{"formula": "Mo4S5Se3", "sg": "Pm", "case": "+1.6% biaxial strain in the (001) plane", "xc": "PET-MAD-S 1.6+D3(BJ) (machine-learned potential)", "volume [Å³/atom]": 19}
{"formula": "CoNiO2", "sg": "C2/m", "xc": "SevenNet-l3i5 (machine-learned potential)", "remark": "doubtful", "volume [Å³/atom]": 10}
{"formula": "Cu4AlVO8", "sg": "P2/m", "xc": "DFT-PBE", "density of states within about 0.4 eV of the Fermi level [states/eV per atom]": 0.593, "largest spin moment on one atom [μB]": 0.191}
{"formula": "In2Al5AsSb4P2", "sg": "Cm", "xc": "DFT-PBEsol", "shortest distance from P to its first shell of neighbours [Å]": 2.394, "longest distance from P to its first shell of neighbours [Å]": 2.583}
{"formula": "21R-SiC", "case": "+0.75% uniaxial strain along [0001]", "xc": "GFN1-xTB (tight binding)", "computed band gap [eV]": 2.2, "expt.": "unstrained SiC (21R, R3m): band gap 2.86 eV (exciton energy gap, at 4.2 or 6 K)"}
{"formula": "InAl3AsBi3", "sg": "Cm", "xc": "DFT-PBEsol", "volume [Å³/atom]": 31}
{"formula": "ScYAg6", "sg": "R-3m", "xc": "SevenNet-l3i5 (machine-learned potential)", "remark": "without LO-TO splitting", "highest zone-center phonon frequency [cm-1]": 183}
{"formula": "Al4Te2SeS", "sg": "P3m1", "case": "at 1 GPa", "xc": "PBE+D3(BJ)", "volume [Å³/atom]": 26}
{"formula": "Sr2CuCrO4", "sg": "P4/mmm", "xc": "PET-OMat-S (machine-learned potential)", "remark": "not the ground state; without LO-TO splitting", "highest zone-center phonon frequency [cm-1]": 553}
{"formula": "GeSb2Se2Te2", "case": "sheet, +1.5% uniaxial strain along a shortest lattice vector", "xc": "rVV10", "computed band gap [eV]": 0.3}
{"formula": "MnFePtNi", "sg": "Pmm2", "case": "+3% biaxial strain in the (010) plane, other dimensions held", "xc": "DFT-PBE", "remark": "doubtful", "density of states within about 0.4 eV of the Fermi level [states/eV per atom]": 0.919, "largest spin moment on one atom [μB]": 3.650, "energy relative to the unstrained cell [meV/atom]": 22.05, "mean in-plane stress, positive in tension [GPa]": 8.478}
{"formula": "Pd2CuIn", "sg": "P3m1", "case": "on the lattice of Ag2CuIn", "xc": "PW91", "remark": "doubtful", "density of states within about 0.4 eV of the Fermi level [states/eV per atom]": 0.749}
{"formula": "Li2AgAl", "sg": "F-43m", "xc": "DFT-PBEsol", "density of states within about 0.2 eV of the Fermi level [states/eV per atom]": 0.321, "mean Fermi velocity [10⁵ m/s]": 9.987}
{"formula": "CrGeSeTe", "sg": "R3m", "xc": "MACE-MPA-0 (machine-learned potential)", "formation energy [eV/atom]": -0.1}
{"formula": "Ga2AlN3", "sg": "P3m1", "case": "+1% biaxial strain in the (11-20) plane", "xc": "HSE06@PBE", "computed band gap [eV]": 3.6, "expt.": "Ga2AlN3 (alloy, P63mc): band gap 4.09 eV (film, photoluminescence peak)"}
{"formula": "hcp Sc", "sg": "P63/mmc", "xc": "MACE-MPA-0 (machine-learned potential)", "remark": "without LO-TO splitting", "highest zone-center phonon frequency [cm-1]": 224, "expt.": "highest zone-centre phonon 230.5 cm⁻¹ (inelastic neutron scattering)"}